Relaxed structures from a DFT study of Cr on Ge's site in Ge (Fd-3m)

They can include metastable forms and reference structures, such as a clean host or a free molecule. Learned potentials proposed many of the starting structures, and made any amorphous part.

A periodic cell (CrGe53, charge -2, net moment 4 μB), relaxed in DD-RSH-CAM:
54
Lattice="8.5147 -8.5147 0 8.5147 0 8.5147 0 -8.5147 8.5147" pbc="T T T"
Ge 4.964 -3.55 2.094
Ge 7.841 -6.413 2.177
Ge 2.114 -0.664 2.18
Ge 9.258 -10.639 3.563
Ge 6.384 -7.773 3.567
Ge 3.553 -4.96 3.557
Ge 7.802 -9.227 4.952
Ge 4.953 -6.401 4.969
Ge 10.655 -6.375 4.963
Ge 2.111 -3.561 4.97
Ge 7.816 -3.541 4.965
Ge 4.975 -0.702 4.965
Ge 9.265 -13.495 6.392
Ge 12.076 -10.662 6.386
Ge 6.387 -10.645 6.391
Ge 3.539 -7.767 6.388
Ge 9.226 -7.803 6.387
Ge 6.368 -4.953 6.386
Ge 7.809 -12.086 7.789
Ge 4.946 -9.222 7.787
Ge 10.651 -9.231 7.797
Ge 2.085 -6.439 7.806
Ge 7.798 -6.377 7.797
Ge 13.506 -6.386 7.789
Ge 4.963 -3.552 7.836
Ge 10.642 -3.519 7.791
Ge 7.825 -0.677 7.766
Ge 14.926 -10.614 9.148
Ge 12.034 -13.513 9.152
Ge 9.226 -10.659 9.227
Ge 6.371 -7.804 9.226
Ge 12.078 -7.803 9.225
Ge 9.225 -4.949 9.225
Cr 9.2 -16.348 9.261
Ge 6.421 -13.516 9.255
Ge 3.516 -10.605 9.256
Ge 10.653 -12.099 10.624
Ge 7.804 -9.225 10.636
Ge 13.526 -9.222 10.621
Ge 4.934 -6.376 10.625
Ge 10.645 -6.383 10.636
Ge 7.807 -3.499 10.62
Ge 14.91 -13.475 12.028
Ge 12.066 -10.636 12.028
Ge 12.076 -16.335 12.089
Ge 9.206 -13.477 12.084
Ge 6.379 -10.653 12.065
Ge 9.225 -7.804 12.076
Ge 13.486 -12.058 13.451
Ge 10.658 -9.233 13.48
Ge 7.797 -6.37 13.48
Ge 14.899 -16.349 14.885
Ge 12.072 -13.469 14.91
Ge 9.19 -10.639 14.892

A periodic cell (CrGe53, charge +2, net moment 4 μB), relaxed in DD-RSH-CAM:
54
Lattice="8.5147 -8.5147 0 8.5147 0 8.5147 0 -8.5147 8.5147" pbc="T T T"
Ge 4.946 -3.525 2.175
Ge 2.257 -0.831 2.17
Ge 7.52 -6.098 2.376
Ge 9.231 -10.675 3.528
Ge 3.53 -4.985 3.542
Ge 6.338 -7.866 3.56
Ge 7.843 -9.231 4.949
Ge 4.93 -6.389 5.003
Ge 10.659 -6.424 4.951
Ge 2.139 -3.584 5.001
Ge 7.799 -3.523 4.991
Ge 5.005 -0.719 4.998
Ge 6.401 -10.646 6.34
Ge 9.222 -13.521 6.405
Ge 12.068 -10.644 6.375
Ge 3.503 -7.827 6.409
Ge 9.228 -7.805 6.375
Ge 6.394 -4.977 6.37
Ge 7.836 -12.034 7.776
Ge 5.004 -9.222 7.767
Ge 10.65 -9.225 7.786
Ge 7.813 -6.393 7.792
Ge 13.459 -6.408 7.782
Ge 4.975 -3.565 7.79
Ge 10.648 -3.587 7.77
Ge 7.865 -0.674 7.826
Ge 2.053 -6.48 7.871
Ge 6.332 -13.415 9.134
Ge 3.585 -10.675 9.131
Ge 12.041 -13.514 9.159
Ge 9.228 -10.626 9.214
Ge 14.924 -10.632 9.164
Ge 6.389 -7.803 9.206
Ge 12.049 -7.802 9.216
Ge 9.223 -4.968 9.207
Cr 9.101 -16.242 9.557
Ge 10.681 -12.043 10.583
Ge 7.816 -9.209 10.627
Ge 13.473 -9.247 10.587
Ge 4.974 -6.375 10.608
Ge 10.631 -6.391 10.629
Ge 7.802 -3.55 10.612
Ge 12.104 -16.32 12.039
Ge 14.904 -13.48 12.03
Ge 12.079 -10.649 12.041
Ge 9.309 -13.438 12.061
Ge 6.41 -10.62 12.053
Ge 9.224 -7.802 12.058
Ge 10.66 -9.226 13.445
Ge 13.494 -12.071 13.452
Ge 7.808 -6.374 13.461
Ge 14.939 -16.297 14.906
Ge 12.073 -13.494 14.857
Ge 9.269 -10.612 14.901

A periodic cell (CrGe53, charge +1, net moment 5 μB), relaxed in DD-RSH-CAM:
54
Lattice="8.5147 -8.5147 0 8.5147 0 8.5147 0 -8.5147 8.5147" pbc="T T T"
Ge 2.187 -0.783 2.128
Ge 4.952 -3.528 2.151
Ge 7.535 -6.197 2.368
Ge 9.226 -10.656 3.514
Ge 3.536 -4.976 3.535
Ge 6.314 -7.876 3.584
Ge 10.651 -6.417 4.941
Ge 7.831 -9.239 4.953
Ge 4.934 -6.383 4.991
Ge 2.134 -3.564 4.97
Ge 7.807 -3.517 4.988
Ge 4.992 -0.711 4.974
Ge 9.259 -13.506 6.398
Ge 6.405 -10.66 6.361
Ge 12.07 -10.645 6.365
Ge 3.532 -7.798 6.402
Ge 9.228 -7.809 6.373
Ge 6.397 -4.973 6.367
Ge 7.844 -12.056 7.784
Ge 5.001 -9.22 7.767
Ge 10.65 -9.231 7.782
Ge 2.155 -6.404 7.843
Ge 7.814 -6.392 7.787
Ge 13.46 -6.415 7.781
Ge 10.645 -3.581 7.771
Ge 4.988 -3.546 7.782
Ge 7.831 -0.693 7.887
Ge 6.352 -13.453 9.148
Ge 3.567 -10.658 9.138
Ge 12.085 -13.476 9.163
Ge 9.232 -10.633 9.22
Ge 14.906 -10.649 9.183
Ge 6.394 -7.805 9.211
Ge 12.049 -7.811 9.221
Ge 9.224 -4.971 9.213
Cr 9.128 -16.158 9.434
Ge 10.672 -12.058 10.593
Ge 13.459 -9.259 10.604
Ge 7.82 -9.212 10.628
Ge 4.981 -6.371 10.61
Ge 10.633 -6.394 10.63
Ge 7.796 -3.558 10.619
Ge 12.081 -16.322 12.019
Ge 9.272 -13.46 12.049
Ge 6.405 -10.628 12.048
Ge 14.913 -13.494 12.054
Ge 12.058 -10.657 12.066
Ge 9.23 -7.807 12.069
Ge 13.493 -12.075 13.46
Ge 10.652 -9.222 13.48
Ge 7.819 -6.386 13.489
Ge 14.935 -16.33 14.92
Ge 12.067 -13.501 14.863
Ge 9.238 -10.607 14.932

A periodic cell (CrGe53, charge +1, net moment 3 μB), relaxed in DD-RSH-CAM:
54
Lattice="8.5147 -8.5147 0 8.5147 0 8.5147 0 -8.5147 8.5147" pbc="T T T"
Ge 4.967 -3.548 2.157
Ge 2.273 -0.846 2.189
Ge 7.6 -6.177 2.266
Ge 9.22 -10.675 3.536
Ge 3.531 -4.986 3.535
Ge 6.335 -7.819 3.552
Ge 7.815 -9.216 4.94
Ge 10.635 -6.4 4.94
Ge 4.919 -6.384 5.008
Ge 2.129 -3.574 4.984
Ge 7.802 -3.502 5.005
Ge 4.998 -0.706 4.983
Ge 6.394 -10.639 6.348
Ge 9.235 -13.516 6.398
Ge 12.073 -10.648 6.366
Ge 3.508 -7.808 6.415
Ge 9.225 -7.809 6.368
Ge 6.388 -4.968 6.373
Ge 7.83 -12.036 7.766
Ge 4.993 -9.213 7.774
Ge 10.647 -9.229 7.78
Ge 7.81 -6.388 7.785
Ge 13.457 -6.411 7.775
Ge 10.636 -3.575 7.777
Ge 4.972 -3.546 7.797
Ge 2.032 -6.475 7.878
Ge 7.889 -0.624 7.857
Ge 6.348 -13.437 9.124
Ge 3.593 -10.684 9.141
Ge 12.047 -13.506 9.158
Ge 9.237 -10.64 9.213
Ge 14.929 -10.623 9.164
Ge 6.395 -7.801 9.213
Ge 12.055 -7.818 9.215
Ge 9.222 -4.976 9.215
Cr 9.174 -16.285 9.55
Ge 10.67 -12.061 10.603
Ge 7.825 -9.212 10.622
Ge 13.483 -9.242 10.606
Ge 4.972 -6.368 10.605
Ge 10.633 -6.401 10.627
Ge 7.794 -3.547 10.608
Ge 12.103 -16.312 12.049
Ge 14.902 -13.479 12.041
Ge 12.075 -10.651 12.045
Ge 6.409 -10.625 12.045
Ge 9.247 -13.428 12.064
Ge 9.23 -7.81 12.069
Ge 13.485 -12.069 13.461
Ge 10.66 -9.233 13.469
Ge 7.804 -6.377 13.466
Ge 14.937 -16.323 14.907
Ge 12.059 -13.495 14.864
Ge 9.238 -10.61 14.919

A periodic cell (CrGe53, charge +2, net moment 2 μB), relaxed in DD-RSH-CAM:
54
Lattice="8.5147 -8.5147 0 8.5147 0 8.5147 0 -8.5147 8.5147" pbc="T T T"
Ge 7.67 -6.231 2.231
Ge 4.968 -3.546 2.154
Ge 2.28 -0.852 2.232
Ge 3.54 -4.973 3.548
Ge 9.209 -10.674 3.551
Ge 6.356 -7.809 3.55
Ge 7.813 -9.211 4.959
Ge 4.941 -6.391 5.002
Ge 10.642 -6.392 4.962
Ge 2.123 -3.571 5.002
Ge 7.809 -3.527 4.996
Ge 4.99 -0.704 4.996
Ge 6.389 -10.637 6.344
Ge 9.226 -13.516 6.392
Ge 12.064 -10.642 6.373
Ge 3.509 -7.796 6.396
Ge 9.226 -7.803 6.374
Ge 6.385 -4.966 6.374
Ge 7.815 -12.044 7.775
Ge 4.98 -9.212 7.775
Ge 10.646 -9.221 7.809
Ge 7.806 -6.384 7.809
Ge 13.472 -6.391 7.78
Ge 4.961 -3.552 7.811
Ge 10.64 -3.563 7.779
Ge 7.857 -0.664 7.811
Ge 2.043 -6.465 7.854
Ge 12.03 -13.512 9.14
Ge 14.922 -10.624 9.144
Ge 6.357 -13.443 9.155
Ge 3.585 -10.675 9.154
Ge 9.222 -10.643 9.203
Ge 6.384 -7.809 9.204
Ge 12.068 -7.798 9.206
Ge 9.23 -4.963 9.206
Cr 9.197 -16.349 9.481
Ge 10.663 -12.068 10.613
Ge 7.807 -9.222 10.646
Ge 13.502 -9.23 10.616
Ge 4.955 -6.37 10.613
Ge 10.644 -6.385 10.648
Ge 7.794 -3.533 10.616
Ge 14.902 -13.479 12.017
Ge 12.07 -10.637 12.017
Ge 9.225 -7.804 12.048
Ge 12.1 -16.3 12.066
Ge 9.253 -13.443 12.066
Ge 6.396 -10.634 12.063
Ge 13.483 -12.061 13.456
Ge 10.658 -9.226 13.469
Ge 7.799 -6.374 13.469
Ge 14.93 -16.314 14.898
Ge 12.065 -13.482 14.865
Ge 9.237 -10.617 14.895

A periodic cell (CrGe53, charge +1, net moment 3 μB), relaxed in DD-RSH-CAM:
54
Lattice="8.5147 -8.5147 0 8.5147 0 8.5147 0 -8.5147 8.5147" pbc="T T T"
Ge 7.646 -6.213 2.216
Ge 4.968 -3.547 2.162
Ge 2.3 -0.874 2.218
Ge 9.217 -10.677 3.543
Ge 6.351 -7.803 3.543
Ge 3.532 -4.981 3.545
Ge 7.818 -9.207 4.939
Ge 10.636 -6.397 4.943
Ge 4.933 -6.39 5.002
Ge 2.126 -3.58 5.002
Ge 7.806 -3.519 4.999
Ge 4.997 -0.708 4.999
Ge 6.394 -10.631 6.343
Ge 9.225 -13.521 6.407
Ge 12.066 -10.647 6.378
Ge 3.503 -7.797 6.41
Ge 9.226 -7.803 6.374
Ge 6.381 -4.964 6.378
Ge 7.821 -12.034 7.767
Ge 4.991 -9.206 7.767
Ge 10.645 -9.222 7.791
Ge 7.806 -6.385 7.791
Ge 13.461 -6.397 7.771
Ge 4.962 -3.553 7.809
Ge 10.634 -3.572 7.771
Ge 7.873 -0.647 7.844
Ge 2.033 -6.476 7.88
Ge 6.344 -13.43 9.133
Ge 3.598 -10.687 9.132
Ge 12.032 -13.51 9.16
Ge 9.229 -10.638 9.216
Ge 14.921 -10.624 9.16
Ge 6.389 -7.8 9.216
Ge 12.062 -7.806 9.215
Ge 9.222 -4.969 9.215
Cr 9.203 -16.344 9.532
Ge 10.664 -12.061 10.606
Ge 7.815 -9.214 10.628
Ge 13.492 -9.233 10.607
Ge 4.964 -6.367 10.606
Ge 10.636 -6.393 10.629
Ge 7.793 -3.541 10.607
Ge 14.901 -13.477 12.035
Ge 12.07 -10.639 12.035
Ge 12.103 -16.309 12.057
Ge 9.242 -13.442 12.056
Ge 6.404 -10.627 12.059
Ge 9.225 -7.804 12.063
Ge 13.484 -12.059 13.451
Ge 10.656 -9.224 13.465
Ge 7.802 -6.375 13.465
Ge 14.938 -16.314 14.91
Ge 12.061 -13.487 14.859
Ge 9.237 -10.61 14.908

A periodic cell (CrGe53, charge -1, net moment 3 μB), relaxed in HSE06 with forces of up to 0.11 eV/Å left:
54
Lattice="8.5147 -8.5147 0 8.5147 0 8.5147 0 -8.5147 8.5147" pbc="T T T"
Ge 7.801 -6.379 2.115
Ge 4.961 -3.546 2.118
Ge 2.113 -0.72 2.112
Ge 9.237 -10.646 3.548
Ge 6.382 -7.778 3.541
Ge 3.547 -4.965 3.558
Ge 7.807 -9.213 4.939
Ge 10.638 -6.392 4.945
Ge 4.953 -6.399 4.972
Ge 2.112 -3.557 4.969
Ge 7.814 -3.538 4.972
Ge 4.969 -0.698 4.966
Ge 9.262 -13.485 6.415
Ge 6.391 -10.632 6.372
Ge 12.058 -10.644 6.384
Ge 3.532 -7.759 6.418
Ge 9.22 -7.803 6.389
Ge 6.378 -4.966 6.383
Ge 7.809 -12.055 7.786
Ge 4.959 -9.22 7.783
Ge 10.643 -9.222 7.804
Ge 7.796 -6.388 7.802
Ge 13.484 -6.389 7.788
Ge 4.959 -3.553 7.797
Ge 10.641 -3.557 7.789
Ge 2.147 -6.357 7.871
Ge 7.767 -0.745 7.875
Cr 9.212 -16.323 9.215
Ge 6.386 -13.478 9.209
Ge 12.082 -13.452 9.2
Ge 14.863 -10.678 9.205
Ge 3.538 -10.642 9.21
Ge 9.219 -10.641 9.235
Ge 6.371 -7.809 9.231
Ge 12.068 -7.8 9.232
Ge 9.223 -4.97 9.23
Ge 10.654 -12.06 10.637
Ge 7.799 -9.22 10.645
Ge 13.493 -9.225 10.635
Ge 4.953 -6.378 10.636
Ge 10.641 -6.389 10.646
Ge 7.799 -3.544 10.635
Ge 12.05 -16.34 12.051
Ge 9.214 -13.48 12.055
Ge 14.909 -13.493 12.072
Ge 6.38 -10.647 12.07
Ge 12.056 -10.625 12.072
Ge 9.222 -7.808 12.084
Ge 13.483 -12.06 13.467
Ge 10.644 -9.215 13.512
Ge 7.811 -6.389 13.511
Ge 14.909 -16.356 14.929
Ge 12.059 -13.489 14.888
Ge 9.197 -10.633 14.933

A periodic cell (CrGe53, charge -1, net moment 3 μB), relaxed in DD-RSH-CAM:
54
Lattice="8.5147 -8.5147 0 8.5147 0 8.5147 0 -8.5147 8.5147" pbc="T T T"
Ge 7.774 -6.369 2.132
Ge 4.974 -3.549 2.119
Ge 2.129 -0.776 2.145
Ge 6.388 -7.787 3.549
Ge 9.226 -10.669 3.563
Ge 3.556 -4.965 3.555
Ge 7.809 -9.22 4.948
Ge 10.638 -6.4 4.941
Ge 4.964 -6.401 4.965
Ge 2.121 -3.562 4.972
Ge 7.824 -3.534 4.977
Ge 4.986 -0.696 4.977
Ge 9.262 -13.483 6.403
Ge 6.384 -10.632 6.379
Ge 12.07 -10.646 6.382
Ge 3.541 -7.753 6.402
Ge 9.228 -7.808 6.392
Ge 6.388 -4.968 6.382
Ge 7.814 -12.053 7.781
Ge 4.954 -9.211 7.786
Ge 10.654 -9.225 7.803
Ge 2.154 -6.354 7.832
Ge 7.802 -6.39 7.805
Ge 13.486 -6.39 7.781
Ge 10.64 -3.562 7.785
Ge 4.974 -3.546 7.799
Ge 7.819 -0.709 7.894
Ge 6.39 -13.476 9.199
Ge 12.084 -13.458 9.185
Ge 3.55 -10.655 9.204
Ge 14.892 -10.665 9.19
Ge 9.226 -10.641 9.231
Ge 6.377 -7.81 9.234
Ge 12.079 -7.803 9.231
Ge 9.228 -4.97 9.235
Cr 9.263 -16.302 9.269
Ge 10.652 -12.069 10.629
Ge 7.808 -9.22 10.645
Ge 13.503 -9.233 10.631
Ge 4.944 -6.385 10.627
Ge 10.649 -6.392 10.645
Ge 7.792 -3.549 10.633
Ge 12.058 -16.35 12.051
Ge 9.214 -13.481 12.058
Ge 14.9 -13.501 12.063
Ge 6.39 -10.644 12.071
Ge 12.059 -10.632 12.064
Ge 9.227 -7.803 12.084
Ge 13.482 -12.063 13.464
Ge 10.648 -9.22 13.505
Ge 7.807 -6.385 13.504
Ge 14.931 -16.354 14.938
Ge 12.06 -13.493 14.881
Ge 9.202 -10.627 14.937
